Computed values

PET-OMat-S (machine-learned potential) run on LaBi2FeO6 (space group R3) finished: volume = 15.4 Å3/atom
DFT (PBE) run on FeCoZnSi (space group F-43m), at 3 GPa finished: volume = 11.9 Å3/atom
DFT (PBEsol) run on CrPbO4 (space group Cmmm), on the lattice of CrSnO4 finished: mean nearest-neighbour (NN) spacing = 1.899 angstrom, mean bond length between the Pb site and its 6 nearest neighbours = 2.099 angstrom
DFT (PBEsol) run on Mg3Cd5O8 (space group P3m1), on the lattice of Mg3Zn5O8 finished: calculated energy gap = 0.00 eV
EAM (force field) run on L11 NiCu finished: volume = 11.3 Å3/atom
rigid-ion Morse (force field) run on ordered Mg0.5Zn0.5O (space group P4/mmm, No. 123), (001) biaxial strain, ε = +3% finished: volume = 9.7 Å3/atom
Tersoff (force field) run on ordered Ge0.125Si0.875 (space group Amm2, No. 38), [001] axis strained uniaxially by +0.5% finished: lowest ω_opt(Γ) (< 0 if imaginary) = 136.8 cm^-1
DFT (r2SCAN) run on Ta2O5 (space group Pbam) finished: calculated min. direct gap = 3.365 eV [expt.: Ta2O5 (Amm2): band gap = 4.0 eV (powder, diffuse reflectance)]
DFT (PBE) run on Er9V4B (space group Cmcm, No. 63) finished: lattice constant a = 9.007 angstrom, lattice parameter b = 15.66 angstrom, unit-cell parameter c = 9.373 angstrom
revPBE run on NiFe (space group Pm-3m), at 7.5 GPa finished: volume = 11.4 Å3/atom [expt.: NiFe (P4/mmm) at ambient pressure: volume = 11.49 Å³/atom (diffraction)]
DFT (LDA) run on CaAl2Ge2 (space group P-3m1, No. 164), [0001] axis strained uniaxially by +1.6% finished: density of states within about 0.2 eV of the Fermi energy = 0.107 states/eV per atom, energy relative to the unstrained structure = 1.596 meV atom⁻¹, σ (uniaxial, tension positive) = 1.491 GPa
DFT (r2SCAN) run on LaLuAl2O6 (space group P-3m1, No. 164), under 6 GPa finished: electron effective mass = 0.41 m_0